Calculated properties

| Compound | Space group | Method | Remark | Highest optical phonon frequency at Γ [cm^-1] | expt. |
|---|---|---|---|---|---|
| PtGeS | Pmn21 | r²SCAN | without LO-TO splitting | 362 | - |
| NaSCN | Pmn21, no. 31 | r²SCAN | without LO-TO splitting | 2085 | - |
| CsCu2I3 | Cmcm, no. 63 | r²SCAN | without LO-TO splitting | 151 | - |
| PbI2 | Fm-3m, no. 225 | r2SCAN+rVV10 | without LO-TO splitting | 91 | PbI2 (P-3m1): highest zone-centre phonon = 93.97 cm⁻¹ (film, Raman spectroscopy) |
| Na5(HPO4)(PO4) | Pmn21, no. 31 | r²SCAN | without LO-TO splitting | 3458 | - |
| Zr2TiGeO8 | Cmm2, no. 35 | r²SCAN | without LO-TO splitting | 802 | - |
| CaAs2O6 | P-31m, no. 162 | r²SCAN | without LO-TO splitting | 758 | - |
| NaTbSiO4 | Pnma, no. 62 | r²SCAN | without LO-TO splitting | 1036 | - |
| KGeI3 | Cc, no. 9 | r2SCAN+rVV10 | without LO-TO splitting | 166 | - |
| orthorhombic Lu2Mo3O12 | - | r²SCAN | without LO-TO splitting | 996 | - |
| KLi3Se2 | P-3m1, no. 164 | r2SCAN+rVV10 | without LO-TO splitting | 411 | - |
| LiClO4 | Pna21, no. 33 | r²SCAN | without LO-TO splitting | 1200 | - |
| SrO2 | I4/mmm, no. 139 | r²SCAN | without LO-TO splitting | 933 | highest zone-centre phonon = 865 cm⁻¹ (powder, Raman) |
| RbMgBr3 | P63/mmc, no. 194 | r2SCAN+rVV10 | without LO-TO splitting | 342 | - |
| Cs2PbCl2F2 | I4/mmm, no. 139 | r2SCAN+rVV10 | without LO-TO splitting | 193 | - |
| KAgBr2 | R-3m | r²SCAN | without LO-TO splitting | 138 | - |
| NaIOF2 | Cmc21 | r²SCAN | without LO-TO splitting | 715 | - |
| double perovskite Cs2AgInBr6 | - | r2SCAN+rVV10 | without LO-TO splitting | 183 | - |
| KNO3 | P63mc, no. 186 | r²SCAN | without LO-TO splitting | 1410 | - |
| α-MgH2 | - | HSE06 | without LO-TO splitting | 1516 | - |
| Cs2AlBS4 | Fddd, no. 70 | r2SCAN+rVV10 | without LO-TO splitting | 618 | - |
| CuBr | P4/nmm, no. 129 | r²SCAN | without LO-TO splitting | 168 | CuBr (F-43m): highest zone-centre phonon = 138 cm⁻¹ (single crystal, 80 K, Raman) |
| Na2Be3Al2F14 | P1, no. 1 | r2SCAN+rVV10 | without LO-TO splitting | 951 | - |
| NaLiUO4 | Pnma, no. 62 | r²SCAN | without LO-TO splitting | 785 | - |
| BaAgP | P63/mmc, no. 194 | r2SCAN+rVV10 | without LO-TO splitting | 226 | - |
| UGeV2O10 | C2/c | r²SCAN | without LO-TO splitting | 1009 | - |
| ThV2O6(SeO3) | Pbcm, no. 57 | r²SCAN | without LO-TO splitting | 1036 | - |
| FeZrSe | F-43m | r²SCAN | without LO-TO splitting | 245 | - |
| SrHgO2 | R-3m, no. 166 | r²SCAN | without LO-TO splitting | 642 | - |
| PdTeO3 | C2/m, no. 12 | r2SCAN+rVV10 | without LO-TO splitting | 741 | - |
| BiNbO4 | Cmc21, no. 36 | HSE06 | without LO-TO splitting | 908 | BiNbO4 (Pnna): highest zone-centre phonon = 894 cm⁻¹ (powder, Raman scattering at room temperature) |
| BiCu2SbSe4 | Pmn21 | r²SCAN | without LO-TO splitting | 213 | - |